Computed values

SevenNet-0 (machine-learned potential) predicts that BaMn2NAs (space group I4mm) (remark: without LO-TO splitting) has a highest zone-center phonon of 591 cm-1.
HSE06 predicts that Fe4Pt5 (space group I4/mmm) (remark: doubtful) has a formation energy of -0.45 eV/atom.
r²SCAN predicts that RbCd4P2As (space group R-3m) (+1% biaxial strain in the (0001) plane) (remark: without LO-TO splitting) has a highest zone-center phonon of 274 cm-1.
SevenNet-0 (machine-learned potential) predicts that Ga3AlN3As (space group Pm) (+2.4% biaxial strain in the (001) plane) has a volume of 14.4 Å³/atom.
r²SCAN gives L12 MnNi3 (space group Pm-3m) (+1% uniaxial strain along [110]) a magnetic moment of 1.39 μB/atom. In the lab, unstrained MnNi3 (Pm-3m) shows a saturation moment per atom of 1.015 μB (ordered, annealed 3 weeks at 470 C, extrapolated to infinite field and 0 K, specific magnetization).
PBEsol+SOC predicts that BaCaZn (space group I4mm) has a density of states within about 0.2 eV of the Fermi level of 0.967 states/eV per atom and a mean Fermi velocity of 3.676 10⁵ m/s.
r2SCAN+rVV10 gives Mg2PbHgTe4 (space group P3m1) (remark: doubtful) a hole mass (harmonic mean over directions) of 0.796 m_e.
GGA-PBEsol gives Ta2CoAl3 (space group R-3m) (+1% uniaxial strain along [11-20], other dimensions held) a computed band gap of 0.00 eV.
HSE06 gives DyCoSi (space group P4/nmm) a volume of 17.2 Å³/atom. Experimentally, DyCoSi (Pnma) has a volume of 16.86 Å³/atom (diffraction).
r²SCAN predicts that CuNbO3 (space group R-3) (remark: doubtful) has a hole mass (harmonic mean over directions) of 4.714 m_e.
r2SCAN+D3(BJ)-ATM gives magnesium molybdate (space group P2_1/c) an electron effective mass of 3.36 m_e.
r²SCAN predicts that HfMo3 (space group P4/mmm) has a density of states within about 0.2 eV of the Fermi level of 0.735 states/eV per atom, a mean Fermi velocity of 6.091 10⁵ m/s, a Drude plasma energy (mean over directions) of 7.551 eV, a Drude plasma energy (in the basal plane) of 7.574 eV, a Drude plasma energy (along c) of 7.504 eV and a resistivity times mean free path, ρλ (mean over directions) of 6.888 10⁻¹⁶ Ω m².